DFT results

Task: estimate the r2SCAN result for a Sn atom occupying a Sb lattice site (site 1 of 2) in Sb3 Sc4 Se1 (space group No. 65) (1 of 12 replaced).
Answer: lattice parameter along the a axis 8.206 Å, lattice parameter b 11.57 Å, lattice parameter c 4.086 Å, mean dopant-site bond length (CN = 6) 2.910 Å and ΔV$_{atom}$/V$_{atom}$ 0.175 %

Q: What does r2SCAN give for a F atom occupying an O lattice site in Bi1 O1 Se1 (space group No. 139) (1 of 10 replaced)?
A: The lattice parameter along the a axis is 4.018 Å, the lattice parameter c is 15.46 Å, the mean dopant-site bond length (CN = 4) is 2.523 Å and the ΔV$_{atom}$/V$_{atom}$ is 0.600 %.

Q: What does r2SCAN give for SrGa4O7 (space group C2/c)?
A: The lattice parameter along the a axis is 13.53 Å, the lattice parameter b is 9.242 Å, the lattice parameter c is 5.727 Å and the lattice parameter β (conventional cell) is 105.8 °.
In the lab, SrGa4O7 (C2/c) shows a = 13.462, b = 9.22, c = 5.708 Å (powder XRD, on the paper's own axes).

Q: What does r2SCAN give for a Te atom occupying a P lattice site in As2 Cs1 Mg4 P1 (space group No. 123) (1 of 4 replaced)?
A: The lattice parameter along the a axis is 4.478 Å, the lattice parameter c is 10.79 Å, the mean dopant-site bond length (CN = 8) is 2.990 Å and the ΔV$_{atom}$/V$_{atom}$ is 2.651 %.

Q: What does r2SCAN give for Al1 In1 Sb2 (space group No. 6)?
A: The lattice parameter along the a axis is 7.788 Å, the lattice parameter b is 4.495 Å and the lattice parameter c is 11.01 Å.

Task: estimate the r2SCAN result for a La atom occupying a Bi lattice site in Bi1 Cl6 Cs2 Li1 (space group No. 225) (1 of 4 replaced).
Answer: lattice parameter along the a axis 10.62 Å, mean dopant-site bond length (CN = 6) 2.768 Å and ΔV$_{atom}$/V$_{atom}$ 0.787 %

Q: What does r2SCAN give for Au3In (space group Pm-3m)?
A: The lattice parameter along the a axis is 4.191 Å.

Q: What does r2SCAN give for Cd3 S4 Zn1 (space group No. 6)?
A: The lattice parameter along the a axis is 7.063 Å, the lattice parameter b is 4.048 Å and the lattice parameter c is 13.52 Å.

Q: What does r2SCAN give for Ag1 Au1 Pd2 Sn4 (space group No. 10)?
A: The lattice parameter along the a axis is 5.633 Å, the lattice parameter b is 4.198 Å and the lattice parameter c is 7.234 Å.

Q: What does PBEsol give for Bi1 In1 (space group No. 129)?
A: The lattice parameter along the a axis is 4.896 Å and the lattice parameter c is 4.885 Å.
When Bi1 In1 (P4/nmm) is measured, a = 5.015 Å (tetragonal PbO (B10) type, X-ray diffraction).

Q: What does r2SCAN give for Al1 Mg3 Pt2 Y3 (space group No. 189)?
A: The lattice parameter along the a axis is 7.483 Å, the lattice parameter c is 4.081 Å, the mass density is 6.350 g/cm³, the ⟨d$_{NN}$⟩ is 2.879 Å and the minimum atomic pair distance r$_{min}$ is 2.783 Å.

Task: estimate the r2SCAN result for Mn1 Ru1 Sc1 Si2 (space group No. 119).
Answer: lattice parameter along the a axis 3.879 Å, lattice parameter c 10.18 Å, mass density 5.574 g/cm³, ⟨d$_{NN}$⟩ 2.485 Å and minimum atomic pair distance r$_{min}$ 2.344 Å

Q: What does r2SCAN give for Fe5Si3 (space group P63/mcm)?
A: The lattice parameter along the a axis is 6.713 Å and the lattice parameter c is 4.661 Å.
Experimentally, it has a = 6.755, c = 4.717 Å (Mn5Si3 type).

Q: What does r2SCAN give for Cr1 Mg6 O8 V1 (space group No. 123)?
A: The lattice parameter along the a axis is 4.259 Å and the lattice parameter c is 8.446 Å.

Task: estimate the PBEsol result for Ba2 O6 Sn1 Y1 (space group No. 225).
Answer: lattice parameter along the a axis 8.500 Å

Task: estimate the PBEsol result for TmFe2Si2 (space group I4/mmm).
Answer: lattice parameter along the a axis 3.869 Å, lattice parameter c 9.593 Å, mass density 7.788 g/cm³, ⟨d$_{NN}$⟩ 2.402 Å and minimum atomic pair distance r$_{min}$ 2.250 Å

Q: What does r2SCAN give for a Mg atom occupying a Cu lattice site in Cu2 Hg1 S2 Sn1 Te2 (space group No. 5) (1 of 8 replaced)?
A: The lattice parameter along the a axis is 13.13 Å, the lattice parameter b is 5.949 Å, the lattice parameter c is 5.975 Å, the mean dopant-site bond length (CN = 2) is 2.450 Å and the ΔV$_{atom}$/V$_{atom}$ is 2.517 %.

Task: estimate the r2SCAN result for a Se atom occupying a Br lattice site (next to 2 Be) in Be1 Br3 Cs1 (space group No. 36) (1 of 18 replaced).
Answer: lattice parameter along the a axis 7.571 Å, lattice parameter b 14.26 Å, lattice parameter c 6.283 Å, mean dopant-site bond length (CN = 2) 2.216 Å and ΔV$_{atom}$/V$_{atom}$ 0.514 %

Q: What does r2SCAN give for a Cd atom occupying an Au lattice site (site 1 of 3) in Au4 Ga3 La2 Si1 (space group No. 21) (1 of 12 replaced)?
A: The lattice parameter along the a axis is 6.302 Å, the lattice parameter b is 6.310 Å, the lattice parameter c is 10.40 Å, the mean dopant-site bond length (CN = 4) is 2.714 Å and the ΔV$_{atom}$/V$_{atom}$ is 0.507 %.

Task: estimate the r2SCAN result for a sheet of SnTiNb2S8.
Answer: lattice parameter along the a axis 3.474 Å, lattice parameter b 12.19 Å and distance between the outermost atomic planes 3.095 Å

Task: estimate the r2SCAN result for Cu1 N9 Ta8 (space group No. 160) (intermediate defect pair).
Answer: lattice parameter along the a axis 9.006 Å, lattice parameter c 17.32 Å and d$_{min}$(Cu–Cu) 5.200 Å

Task: estimate the r2SCAN result for a Hg atom occupying a Ga lattice site (site 2 of 6) in a sheet of Ga6 Se1 Te5 (1 of 18 replaced).
Answer: lattice parameter along the a axis 4.079 Å, lattice parameter b 23.57 Å, distance between the outermost atomic planes 5.259 Å, mean dopant-site bond length (CN = 4) 2.724 Å and ΔA$_{atom}$/A$_{atom}$ 1.498 %

Task: estimate the PBEsol result for a B atom occupying a N lattice site (site 3 of 6) in Cr1 N6 Ti1 Zr4 (space group No. 156) (1 of 24 replaced).
Answer: lattice parameter along the a axis 3.167 Å, lattice parameter c 15.03 Å, mean dopant-site bond length (CN = 6) 2.286 Å and ΔV$_{atom}$/V$_{atom}$ 0.815 %

Task: estimate the HSE06 result for a freestanding sheet of Pt2 S1 Se3.
Answer: lattice parameter along the a axis 6.318 Å, lattice parameter b 7.291 Å and distance between the outermost atomic planes 2.679 Å

Task: estimate the r2SCAN result for Ti4N3 (space group Cmmm).
Answer: lattice parameter along the a axis 5.956 Å, lattice parameter b 8.406 Å and lattice parameter c 2.999 Å

Task: estimate the r2SCAN result for a Hf atom occupying a Nb lattice site in Al11 Nb1 Ti4 (space group No. 99) (1 of 4 replaced).
Answer: lattice parameter along the a axis 3.915 Å, lattice parameter c 16.51 Å, mean dopant-site bond length (CN = 12) 2.853 Å and ΔV$_{atom}$/V$_{atom}$ 0.437 %

Task: estimate the r2SCAN result for O1 Sn2 Ti6 (space group No. 225).
Answer: lattice parameter along the a axis 8.324 Å, mass density 6.226 g/cm³, ⟨d$_{NN}$⟩ 2.317 Å and minimum atomic pair distance r$_{min}$ 2.138 Å

Q: What does r2SCAN give for Co2 Ge2 Sc1 Zn1 (space group No. 164)?
A: The lattice parameter along the a axis is 3.973 Å, the lattice parameter c is 6.268 Å, the mass density is 7.237 g/cm³, the ⟨d$_{NN}$⟩ is 2.463 Å and the minimum atomic pair distance r$_{min}$ is 2.377 Å.

Q: What does PBEsol give for an As atom occupying a Zn lattice site in ilmenite-type ZnTiO$_3$ (space group No. 148) (1 of 8 replaced)?
A: The lattice parameter along the a axis is 5.096 Å, the lattice parameter c is 13.93 Å, the mean dopant-site bond length (CN = 6) is 2.130 Å and the ΔV$_{atom}$/V$_{atom}$ is 1.629 %.

Task: estimate the PBEsol result for PbGe3Se3Te (space group Cm).
Answer: lattice parameter along the a axis 7.045 Å, lattice parameter b 4.064 Å, lattice parameter c 13.87 Å, mass density 6.700 g/cm³, ⟨d$_{NN}$⟩ 2.786 Å and average distance between Pb and its 3 nearest neighbours 2.908 Å

Q: What does r2SCAN give for Ag3 S4 Zr1 (space group No. 215)?
A: The lattice parameter along the a axis is 6.097 Å.

Q: What does r2SCAN give for Ba3 Ir2 O9 Sc1 (space group No. 164)?
A: The lattice parameter along the a axis is 5.752 Å and the lattice parameter c is 7.041 Å.